Q: What does HSE06 hybrid DFT give for Sn₂Si₅C (I4̄)?
A: The V/N is 19.7 Å3/atom.

Q: What does ωB97X give for the Ir(Al) defect in delafossite AgAlO₂ (R3̄m) (site fraction 1/7)?
A: The calculated largest gap near E_F is 7.211 eV and the calculated HOMO-LUMO energy gap ΔE_HL is 7.211 eV.
Experiment gives undoped AgAlO2 (R-3m) an optical gap of 3.6 eV (powder, diffuse reflectance).

Q: What does r2SCAN meta-GGA give for the (1 0 0) surface of LaZnPO (P4/nmm) (slab thickness = 10.0 Å)?
A: The electron affinity χ is 2.74 eV.

Task: estimate the HSE06 hybrid DFT result for the (001) surface of SrPd4Si2 (P42/mnm) (5.6 Å film).
Answer: density of states N(E) averaged over approximately E_F ± 0.2 eV 0.307 states/eV per atom

Task: estimate the PET-OMat-S (machine-learned potential) result for the neutral V(Sb) defect in Ni₂AuInSb (P3m1) (vs. pure elements, 45 atoms/cell).
Answer: energy of formation 1.86 eV

Task: estimate the DFT-LDA result for the (10-10) surface of Y4PdZn2Al (R-3m) (7.2 Å film).
Answer: density of states N(E) averaged over approximately E_F ± 0.2 eV 0.954 states/eV per atom

Task: estimate the GGA-PBEsol result for Bi substituting for Sn (site 3 of 3) in AuCu7Sn8 (P2/m) (1 in 16).
Answer: density of states N(E) averaged over approximately E_F ± 0.4 eV 0.337 states/eV per atom

Q: What does r2SCAN meta-GGA give for Pb substituting for Bi in La2BiSbTe2 (P-4m2) (1 in 4)?
A: The substitutional energy is 0.55 eV.

Task: estimate the rMS-RPBEl result for the Au(Pd) defect in PdCuAl₂ (Fm3̄m) (site fraction 1/8).
Answer: density of states N(E) averaged over approximately E_F ± 0.4 eV 0.204 states/eV per atom

Q: What does GGA-PBEsol give for Cr3FeB2 (Fmm2)?
A: The a-axis lattice constant is 4.176 Å, the cell parameter along the b axis is 7.106 Å, the c is 7.188 Å, the mass density is 7.270 g/cm^3, the mean nearest-neighbor separation is 2.135 Å and the mean nearest-neighbour (NN) distance of iron for a coordination number of 15 is 2.476 Å.

Q: What does DFT-LDA give for a neutral La vacancy (site 4 of 4) in La9ScSn2 (P4/mmm) (24-atom cell, from the pure elements) (remark: doubtful: it includes the strain energy of another functional's geometry)?
A: The energy of formation is 1.79 eV.

Q: What does GGA-PBEsol give for TaMoGe₂Si₂ (Amm2)?
A: The density of states N(E) averaged over approximately E_F ± 0.4 eV is 0.291 states/eV per atom.

Q: What does r²SCAN+rVV10 give for TiPdNiSn (F4̄3m)?
A: The density of states N(E) averaged over approximately E_F ± 0.2 eV is 0.596 states/eV per atom and the average v_F is 3.486 10⁵ m/s.

Q: What does r2SCAN meta-GGA give for the Br(Te) defect (site 1 of 6) in a sheet of Sc₂BiSbTe₆ (site fraction 1/12) (remark: doubtful)?
A: The work function is 4.53 eV.

Q: What does optB88-vdW give for the (11-20) surface of CoPt3 (R-3m) (6.8 Å film)?
A: The density of states N(E) averaged over approximately E_F ± 0.2 eV is 1.305 states/eV per atom, the spin polarisation of the electronic states near the Fermi level is -18.36 % and the largest on-site spin moment is 2.082 μB.

Task: estimate the r²SCAN+SOC result for Se substituting for Ru in RuO2 (Pa-3) (1 in 8).
Answer: density of states N(E) averaged over approximately E_F ± 0.4 eV 0.519 states/eV per atom

Task: estimate the HSE06 hybrid DFT result for a (001) film of Y2Pt6Al (about 12 Å thick (on the ordered crystal's own axes)).
Answer: calculated E_gap 0.00 eV

Task: estimate the r2SCAN meta-GGA result for the Ag(Cd) defect (site 3 of 8) in Cd₄SSe₃ (P3m1) (site fraction 1/24).
Answer: a-axis lattice constant 4.281 Å, c 28.09 Å, average distance from the dopant site to its 4 nearest neighbors 2.612 Å and lattice volume change on a per-atom basis -0.391 %

Q: What does WC give for IrRh₂ (I4₁/amd)?
A: The density of states N(E) averaged over approximately E_F ± 0.4 eV is 1.232 states/eV per atom.

Task: estimate the r2SCAN meta-GGA result for Sr₂Pd₃AuGa₄ (P4̄m2).
Answer: a-axis lattice constant 4.486 Å and c 10.10 Å

Q: What does vdW-DF-C09 give for the (101̄0) surface of CaCu₂Al (R3̄m) (slab thickness = 12.1 Å)?
A: The work function is 3.26 eV.

Q: What does r2SCAN meta-GGA give for the (1 0 0) surface of ZrMnGe₂ (P4/nmm) (slab thickness = 11.2 Å)?
A: The work function is 4.30 eV.

Q: What does rSCAN give for a neutral Pt vacancy (next to 1 Al, 2 Ge, 4 Pt and 4 Sc) in Sc2Pt4AlGe (Amm2) (24-atom cell)?
A: The density of states N(E) averaged over approximately E_F ± 0.4 eV is 0.330 states/eV per atom.

Task: estimate the DFT-LDA result for the (010) surface of ZrSnO4 (C2/c) (10.6 Å film) (remark: doubtful: it includes the strain energy of another functional's geometry).
Answer: specific surface energy 1.14 J/m²

Task: estimate the r2SCAN meta-GGA result for the (112̄0) surface of NiPt (P3m1) (slab thickness = 6.7 Å).
Answer: magnetic moment per atom 0.68 μ_B/atom

Task: estimate the HSE06 hybrid DFT result for the (1 0 0) surface of V₂RhGa (I4/mmm) (slab thickness = 6.2 Å) (remark: doubtful: it includes the strain energy of another functional's geometry).
Answer: specific surface energy 2.51 J/m²

Task: estimate the GGA-PBEsol result for ZrNb2Ti3Ge2Si (Amm2).
Answer: V/N 16.4 Å3/atom

Q: What does r2SCAN meta-GGA give for La₄P₃F (Cmmm)?
A: The a-axis lattice constant is 8.370 Å, the cell parameter along the b axis is 11.76 Å and the c is 4.200 Å.

Q: What does r²SCAN+SOC give for the Pt(Cu) defect in orthorhombic SrCuO₂ (site fraction 1/8)?
A: The density of states N(E) averaged over approximately E_F ± 0.4 eV is 0.194 states/eV per atom.

Q: What does PBE0-1/3 give for the Fe(Cu) defect in rhombohedral β-CuCNS (site fraction 1/8)?
A: The calculated largest gap near E_F is 4.000 eV, the calculated HOMO-LUMO energy gap ΔE_HL is 4.000 eV, the cell spin magnetic moment is 3 μB and the largest on-site spin moment is 2.619 μB.
Measurements on CuCNS (β, R3m) find an optical gap of 3.6 eV (p-type, absorption edge at 345 nm, diffuse reflectance).

Task: estimate the DFT-LDA result for the (1 0 0) surface of CrRu₂ (Pnma) (slab thickness = 5.1 Å).
Answer: work function 4.72 eV

Task: estimate the GGA-PBEsol result for the (1 0 0) surface of Fr₂SnI₄ (I4/mmm) (slab thickness = 12.3 Å).
Answer: electron affinity χ 3.33 eV